AM05 predicts that CaLaCoCu (Amm2, orthorhombic) (in the unit cell of CaLaIrCu) has a near-Fermi-level density of states (DOS, window half-width ≈ 0.2 eV) of 0.808 states/eV per atom and a mean carrier speed at the Fermi energy of 2.823 10⁵ m/s. TASK gives Rh2IrSb (I4/mmm) (on the lattice of Rh2CoSb) a near-Fermi-level density of states (DOS, window half-width ≈ 0.2 eV) of 1.302 states/eV per atom and a mean carrier speed at the Fermi energy of 2.419 10⁵ m/s. optB88-vdW predicts that Cu2ZnHfSe4 (I-42m, tetragonal) (remark: doubtful) has a direction-averaged hole mass mh (harmonic mean) of 1.542 m_e. HSE06 gives ErPdBi (F-43m, cubic) a V/N of 24.5 A^3/atom. PET-OMat-S (machine-learned potential) predicts that IrCu2Al4 (Cmmm, orthorhombic) has a G_Hill of 80.32 GPa, a modulus of elasticity (Hill average) of 200.3 GPa, a Poisson's ratio (Hill) of 0.247, a longitudinal wave speed cL in a polycrystal of 5.874 km s⁻¹, an isotropic aggregate VS of 3.405 km s⁻¹ and a Debye temperature from elastic wave velocities of 460.0 K. PBEsol predicts that MgRuSi2O6 (C2/m, monoclinic) has a K0 of 122 GPa. PBEsol gives Mg3ZnO4 (P-6m2) (at 3 GPa) a V/N of 10.9 A^3/atom. r²SCAN predicts that Mg4Pd6SbAs (C2/m) has a near-Fermi-level density of states (DOS, window half-width ≈ 0.4 eV) of 0.330 states/eV per atom, a frequency of the highest optical mode at Γ in the computed cell of 284.4 cm^-1 and a mixing enthalpy with respect to P-3m1 Mg2Pd3Sb and P-3m1 Mg2Pd3As of 0.814 meV per atom. PBEsol gives Pd2B (Pnnm, orthorhombic) (uniaxial strain ε = +1% along [001]) (remark: without LO-TO splitting) a highest-frequency Γ mode without LO–TO splitting of 585 cm^-1. PET-OMat-S (machine-learned potential) predicts that TaCo2Sb2 (P-3m1) has a lowest Γ-point phonon frequency excluding acoustic modes (imaginary reported as negative) of 90.18 cm^-1. When TiCr2 (P63/mmc) is measured, the volume is 14.05 Å³/atom (diffraction). PET-OMat-S (machine-learned potential) predicts that α-TiCr2 has a V/N of 13.4 A^3/atom. r²SCAN gives Mg5STe4 (I-4) a static dielectric constant ε0 of 7.3. SCAN0 predicts that SnSi7 (R3, rhombohedral) ((0001) plane strained biaxially by +4.5%, remaining dimensions unchanged) has a strain energy of 46.55 meV per atom and a direction-averaged in-plane stress σip (positive for tension) of 7.946 GPa. LDA+SOC gives TaFeAuAl (F-43m, cubic) (remark: not the ground state) a near-Fermi-level density of states (DOS, window half-width ≈ 0.2 eV) of 0.664 states/eV per atom, a highest spin magnetic moment among all atomic sites of 1.473 Bohr magnetons and a highest atom-resolved orbital moment mL in absolute value of 0.053 Bohr magnetons. HSE06 predicts that TiSe (Pnma, orthorhombic) has a near-Fermi-level density of states (DOS, window half-width ≈ 0.4 eV) of 0.370 states/eV per atom. When Ba (Im-3m) is measured, the bulk modulus is 10.3 GPa (bcc). PBEsol predicts that body-centered cubic Ba has a K0 of 9 GPa. PBEsol predicts that YAu2Al (Fm-3m, cubic) (remark: doubtful) has a mean carrier speed at the Fermi energy of 7.871 10⁵ m/s. r²SCAN predicts that Li3HF2 (P-3m1, trigonal) has an E_form of -2.26 eV per atom. r2SCAN+rVV10 predicts that ScHfSb (P4/nmm, tetragonal) has an E_form of -0.77 eV per atom. HSE06 predicts that YNiMnZn (R3m, rhombohedral) has a V/N of 18.5 A^3/atom. r2SCAN+rVV10 predicts that Ba3SiO (Imma, orthorhombic) has an E_form of -1.44 eV per atom. HSE06 gives InNi2Ga (P4/mmm, tetragonal) a K0 of 145 GPa. r²SCAN gives Ca3Cd2Cu2As4 (P-3m1, trigonal) (ε_biax = -0.75% in the (11-20) plane) (remark: without LO-TO splitting) a highest-frequency Γ mode without LO–TO splitting of 245 cm^-1. r²SCAN gives Zr3MnO (Pm-3m, cubic) a V/N of 17.6 A^3/atom. HSE12 gives V3Au2 (I4/mmm, tetragonal) a near-Fermi-level density of states (DOS, window half-width ≈ 0.2 eV) of 0.449 states/eV per atom. r²SCAN gives τ-MnAl (uniaxial strain ε = +1% along [100]) (remark: without LO-TO splitting) a highest-frequency Γ mode without LO–TO splitting of 326 cm^-1. r²SCAN gives SnGeO4 (I-4m2, tetragonal) ((001) plane strained biaxially by -2.4%, remaining dimensions unchanged) a mean distance to the closest neighbouring atom of 1.895 angstrom, a minimum first-shell distance around Ge of 1.859 angstrom and a longest center-to-vertex distance in the Ge coordination polyhedron of 1.913 angstrom. PBEsol predicts that Ba2SrNa (Pmmm, orthorhombic) (in the unit cell of Ba2SrCa) has a near-Fermi-level density of states (DOS, window half-width ≈ 0.2 eV) of 1.154 states/eV per atom, a mean carrier speed at the Fermi energy of 2.850 10⁵ m/s, a ħω_p (directional average) of 2.579 eV and a directionally averaged resistivity–mean free path product of 28.16 10⁻¹⁶ Ω m². LDA (VWN) gives CsNbO3 (R3m) a conduction-band effective mass of 1.70 m_e. r²SCAN predicts that YWN3 (R3c, rhombohedral) (10 GPa) has a lattice parameter a of 5.489 angstrom, a length of lattice vector c of 13.38 angstrom, a theoretical density of 8.984 g/cm³, a mean distance to the closest neighbouring atom of 1.961 angstrom, a minimum first-shell distance around N of 1.873 angstrom and a longest center-to-vertex distance in the N coordination polyhedron of 1.873 angstrom. HSE06 predicts that GaScAl2N4 (Cm, monoclinic) has a V/N of 9.3 A^3/atom. HSE06 predicts that CaSiO3 (Imma) has a calculated band gap of 6.04 eV.